DFT results

Compound, Symmetry, Case, Functional, Computed band gap [eV], measured
PbSiGe₂, No. 115, uniaxial strain ∥ [110]: -1%, revPBE, 0.00, -
aluminum nitride, -, -3% biaxial strain parallel to (112̄0), GW (G0W0 from PBE), 6.01, "unstrained AlN (wurtzite, P63mc): band gap 6.2 eV (298 K)"
ordered ScIn₀.₅Al₀.₅O₃, No. 187, using the Sc₂GaAlO₆ cell parameters, revPBE, 3.07, -
HfSiC₂, No. 160, uniaxial strain ∥ [11̄00]: +1%, HSE06@PBE, 2.00, -
GaScYN₃, No. 44, -, rSCAN, 1.33, -
normal spinel magnesium gallate, -, 10 GPa, PBE, 3.82, -
Li2SrNb2O7, Cmcm, -0.75% biaxial strain in the (001) plane, HSE06@PBE, 3.72, -
SnNaN, No. 186, uniaxial strain ∥ [0001]: -2%, HSE06@PBE, 1.81, -
Pb₃AsPO₈, No. 160, -, PBE0@PBE, 5.15, -
Al₂GaP₂As, No. 8, +1% biaxial strain parallel to (001), HSE06@PBE, 2.19, -
Co₃TaCu₂, No. 8, -, LDA, 0.00, -
antifluorite magnesium germanide, -, 0.5 GPa, PBE, 0.15, "Mg2Ge (antifluorite, Fm-3m) at ambient pressure: band gap 0.54 eV (298 K)"
AlBNAs, No. 156, 5 GPa, HSE06@PBE, 1.19, -
MoSTe, No. 160, -1.5% biaxial strain parallel to (0001), GW (G0W0 from PBE), 0.71, -
ordered In₀.₂₅Ga₀.₂₅Al₀.₅N, No. 39, -, HSE06@PBE, 2.78, -
AlSrSiH, No. 156, -, HSE06@PBE, 1.15, "band gap 0.63 eV (powder, optical absorption)"
YPO4, I41/amd, on the lattice of ScPO4, PBEsol, 6.49, "unstrained YPO4 (I41/amd): optical gap 8.55 eV (powder, 7 K, exciton peak in VUV luminescence excitation spectrum)"
alpha-SnSe, Pnma, -, PBE0, 1.73, band gap 0.9 eV (orthorhombic GeS type)
SnPbO₂S, No. 123, -, LDA (VWN), 0.00, -
ordered InP₀.₅Sb₀.₅, No. 123, using the In₂AsSb cell parameters, PBE, 0.00, -
InB3N2P2, Pmm2, -, r²SCAN0, 2.08, -
CoMn, No. 38, -, r2SCAN, 0.00, -
ordered In₀.₅Ga₀.₅As₀.₅Sb₀.₅, No. 160, "+1.5% equibiaxial strain in (0001), other strain components zero", PBE, 0.00, -
Hf₄CN₃, No. 65, uniaxial strain ∥ [010]: -1.5%, PBE, 0.00, -
PbCa₃, No. 221, "+2% equibiaxial strain in (110), other strain components zero", r2SCAN, 0.00, -
ordered Y₂Hf₀.₅Zr₀.₅O₅, No. 38, -, HSE06@PBE, 5.87, -
copper indium oxide, No. 160, uniaxial strain ∥ [112̄0]: -0.75%, PBE, 0.00, -
lithium bismuthate, No. 148, using the LiNbO₃ cell parameters, HSE06@PBE, 2.83, unstrained LiBiO3 (Pccn): optical gap 1.7 eV (diffuse reflectance)
β-tin(IV) nitride, -, -, HSE06@PBE, 1.30, "Sn3N4 (γ, spinel, Fd-3m): band gap 1.55 eV"
ordered SnS₀.₅Se₁.₅, No. 164, -, HSE06, 0.00, -
Au2CuGe3, P-3m1, on the lattice of Au2CuSn3, PBEsol, 0.00, -
3C-SiC, F-43m, +1.5% biaxial strain in the (111) plane, PBE, 1.30, "unstrained SiC (3C, F-43m): band gap 2.36 eV (300 K)"